a (100) superlattice of anatase TiO2 and GeO2, 1 and 1 cation planes in turn, stress-free, space group P21/m, the ideal anatase cell's axes; LDA (remark: not checked against measurements); a-axis length: 3.661 Å; cell length b: 3.696 Å; c-axis lattice constant: 9.483 Å; volume per formula unit: 32.07 Å3; largest cell-angle deviation Δθ_max from 90°: 1.6 deg
zirconium-alloyed rutile TiO2 containing 1 Zr in place of Ti per 8 formula units, (110) film clamped to the lattice of SnO2, space group Cm, the ideal rutile cell's axes a ≤ b; r2SCAN+rVV10 (remark: not checked against measurements; functionals give different space groups; for one orientation of the dopants); a-axis length: 4.616 Å; cell length b: 4.616 Å; c-axis lattice constant: 3.201 Å; volume per formula unit: 34.02 Å3; largest cell-angle deviation Δθ_max from 90°: 4.0 deg
Ti-substituted Pca2₁ ZrO2, 6.25% of cation sites, (001) film at +3% biaxial strain, one quasi-random Zr30Ti2O64 cell; LDA (remark: not checked against measurements); cell length a: 5.357 Å; b-axis length: 5.145 Å; c-axis lattice parameter: 4.932 Å
cubic Li2PtIn (F-43m); PBEsol; cell length a: 6.293 Å
polar orthorhombic Hf0.5Zr0.5O2 (space group 29) with cation-site Sr at 3.12% and compensating O vacancies on 1.56% of the O sublattice, (001) film at +2% biaxial strain, one quasi-random Zr16Hf15SrO63 cell; PBEsol (remark: not checked against measurements); cell length a: 5.358 Å; b-axis length: 5.141 Å; c-axis lattice parameter: 5.020 Å
Nb2CS MAX phase; r2SCAN; cell length a: 3.326 Å; c-axis lattice parameter: 11.536 Å [measured: a = 3.278, c = 11.49 Å (powder XRD)]
Lu-doped layered hexagonal GaN (8.33% of cation sites, layers held flat), clamped to the wurtzite phase's (0001) plane at -1% biaxial strain, one quasi-random Ga44Lu4N48 cell; PBEsol (remark: not checked against measurements); cell length a: 3.193 Å; c-axis lattice parameter: 5.238 Å
polar orthorhombic ZrO2 (space group Pca2_1) with 3.12% of the cations replaced by La and 1.56% of the anions replaced by F, stress-free, one quasi-random Zr31LaO63F cell; r2SCAN (remark: not checked against measurements); cell length a: 5.304 Å; b-axis length: 5.094 Å; c-axis lattice parameter: 5.121 Å
B-doped layered hexagonal Al0.67Sc0.33N (16.7% of cation sites, layers held flat), clamped to the wurtzite phase's (0001) plane at -3% biaxial strain, one quasi-random Al24Sc16B8N48 cell; r2SCAN+rVV10 (remark: not checked against measurements); cell length a: 3.122 Å; c-axis lattice parameter: 5.024 Å
rock salt AlN with Ca on 8.33% of the cation sites and Ta on 4.17% of the cation sites, stress-free, one quasi-random Al42Ca4Ta2N48 cell; PBEsol (remark: not checked against measurements); cell length a: 4.145 Å
cubic Li2PdGa (F-43m); r2SCAN; cell length a: 6.046 Å
anatase TiO2 with 2 Ti replaced by W and 1 Ti vacancy per 8 f.u., lowest arrangement found, stress-free, space group P2, the ideal anatase cell's axes a ≤ b; PBEsol (remark: not checked against measurements); a-axis length: 3.824 Å; cell length b: 3.824 Å; c-axis lattice constant: 9.379 Å; volume per formula unit: 34.28 Å3; largest cell-angle deviation Δθ_max from 90°: 0.8 deg
polar orthorhombic ZrO2 (space group 29) with cation-site Be at 3.12% and compensating O vacancies on 1.56% of the O sublattice, (111) film at +2% biaxial strain, one quasi-random Zr31BeO63 cell; r2SCAN (remark: not checked against measurements; the polar phase is strongly distorted); cell length a: 5.329 Å; b-axis length: 5.132 Å; c-axis lattice parameter: 5.111 Å
perovskite SrTiO3 with 7 Sn for Ti in 8 formula units, one quasi-random cell, stress-free, space group P-1, pseudocubic axes a ≤ b ≤ c; LDA (remark: not checked against measurements); a-axis length: 3.982 Å; cell length b: 3.988 Å; c-axis lattice constant: 3.990 Å; volume per formula unit: 63.35 Å3; mean bridging-anion bond angle between neighbouring octahedra: 157.3 deg; largest cell-angle deviation Δθ_max from 90°: 0.1 deg
wurtzite ZnO with 50% Mg on the cation sublattice, stress-free, one quasi-random Zn24Mg24O48 cell; r2SCAN+rVV10 (remark: not checked against measurements); cell length a: 3.247 Å; c-axis lattice parameter: 5.132 Å
cubic ZrHg3 (Pm-3m); r2SCAN (remark: the lattice has imaginary phonons at 295 K in one or more functionals); cell length a: 4.409 Å [measured: a = 4.365 Å (ordered Cu3Au type)]
perovskite-phase GdScO3, (001) film at 0% biaxial strain, space group Pnma, pseudocubic axes a ≤ b; r2SCAN+rVV10 (remark: not checked against measurements; functionals give different space groups); a-axis length: 3.949 Å; cell length b: 3.949 Å; c-axis lattice constant: 3.953 Å; volume per formula unit: 61.57 Å3; mean bridging-anion bond angle between neighbouring octahedra: 141.2 deg; largest cell-angle deviation Δθ_max from 90°: 2.9 deg
polar orthorhombic (Pca21) HfO2 with Ca on 3.12% of the cation sites and compensating vacancies on 1.56% of the O sites, (001) film at -2% biaxial strain, one quasi-random Hf31CaO63 cell; r2SCAN+rVV10 (remark: not checked against measurements); cell length a: 5.131 Å; b-axis length: 4.921 Å; c-axis lattice parameter: 5.132 Å
TiO2:Be,H (rutile, 1 Be_Ti + 2 H_i in 16 f.u.), lowest arrangement found, stress-free, space group P1, the ideal rutile cell's axes a ≤ b; r2SCAN+rVV10 (remark: not checked against measurements; the rutile cell is partly reconstructed; the rutile cell can't hold a distortion that may lower it); a-axis length: 4.587 Å; cell length b: 4.646 Å; c-axis lattice constant: 2.940 Å; volume per formula unit: 31.33 Å3; largest cell-angle deviation Δθ_max from 90°: 0.2 deg
Be-doped layered hexagonal ZnO (4.17% of cation sites, layers held flat), stress-free, one quasi-random Zn46Be2O48 cell; PBEsol (remark: not checked against measurements); cell length a: 3.374 Å; c-axis lattice parameter: 4.520 Å
sulfur-alloyed rutile TiO2 containing 1 S in place of O per 8 formula units, stress-free, space group Cm, the ideal rutile cell's axes a ≤ b; LDA (remark: not checked against measurements); a-axis length: 4.634 Å; cell length b: 4.658 Å; c-axis lattice constant: 2.956 Å; volume per formula unit: 31.86 Å3; largest cell-angle deviation Δθ_max from 90°: 2.8 deg
polar Pca2₁ phase of ZrO2 with 12.5 cat.% Lu and 12.5 cat.% Ta, stress-free, one quasi-random Zr24Lu4Ta4O64 cell; PBEsol (remark: not checked against measurements); cell length a: 5.255 Å; b-axis length: 5.049 Å; c-axis lattice parameter: 5.075 Å
magnesium- and silicon-codoped wurtzite Al0.67Sc0.33N, with 4.17% and 4.17% of cation sites occupied, respectively, stress-free, one quasi-random Al28Sc16Si2Mg2N48 cell; r2SCAN (remark: not checked against measurements); cell length a: 3.265 Å; c-axis lattice parameter: 5.026 Å
tetragonal La3Nb2N6 (I4/mmm); r2SCAN; cell length a: 4.078 Å; c-axis lattice parameter: 20.148 Å [measured: a = 4.07, c = 20.154 Å (155 K, diffraction)]